First-principles data

Ta2GaC MAX phase [P63/mmc] was studied in PBEsol, where its cell volume per atom equals 14.0 Å^3/atom.

Within GAM, TiSe [Pnma] (-1.2% biaxial strain in the (001) plane) is found to have a cell volume per atom of 17.5 Å^3/atom. In experiments on unstrained TiSe (Pnma), the volume is 17.56 Å³/atom (diffraction).

Within AM05, Li8Cu [I4/mmm] is found to have a cell volume per atom of 17.3 Å^3/atom.

cubic BaTiO3 [Pm-3m] (at 4 GPa) was studied in PBEsol, where its cell volume per atom equals 12.4 Å^3/atom. In experiments on BaTiO3 (Pm-3m) at ambient pressure, the volume is 12.87 Å³/atom (diffraction).

Within PET-OMat-S (machine-learned potential), Fe3GeO4 [I-42m] (remark: not the ground state) is found to have a cell volume per atom of 14.1 Å^3/atom.

La3NbSb5 [P63/mcm] was studied in PBEsol, where its cell volume per atom equals 26.6 Å^3/atom.

Within r2SCAN, AgAuZnSiS4 [I-4] (-1% biaxial strain in the (001) plane) is found to have a cell volume per atom of 20.4 Å^3/atom.

Within r2SCAN+D3(BJ), GeIBr2 [C2/m] (at 3 GPa) is found to have a cell volume per atom of 31.3 Å^3/atom.

Sc2VPO8 [I-4m2] (at 6 GPa) was studied in PET-OMat-S (machine-learned potential), where its cell volume per atom equals 11.1 Å^3/atom.

Within r2SCAN, HfZr3Ti3Al [P3m1] is found to have a cell volume per atom of 20.0 Å^3/atom.

Within AM05, ZnGa2S4 [Fd-3m] is found to have a cell volume per atom of 18.4 Å^3/atom.

Ag2Zn3In3 [R32] was studied in r2SCAN, where its cell volume per atom equals 19.1 Å^3/atom.

Within PET-OMat-S (machine-learned potential), GaAlBSb3 [Cm] is found to have a cell volume per atom of 25.8 Å^3/atom.

Cu4AlInS6 [Cm] (-2% uniaxial strain along [001]) was studied in CHGNet 0.3.0 (machine-learned potential), where its cell volume per atom equals 19.2 Å^3/atom.

Within PBEsol, CoRh3Bi4P4 [P1] (-1% biaxial strain in the (100) plane) is found to have a cell volume per atom of 18.5 Å^3/atom.

Within CHGNet 0.3.0+D3(BJ) (machine-learned potential), CuCNS [P63mc] (-4.5% uniaxial strain along [11-20]) is found to have a cell volume per atom of 15.7 Å^3/atom. Experimentally, unstrained CuCNS (Pbca) has a volume of 16.53 Å³/atom (diffraction).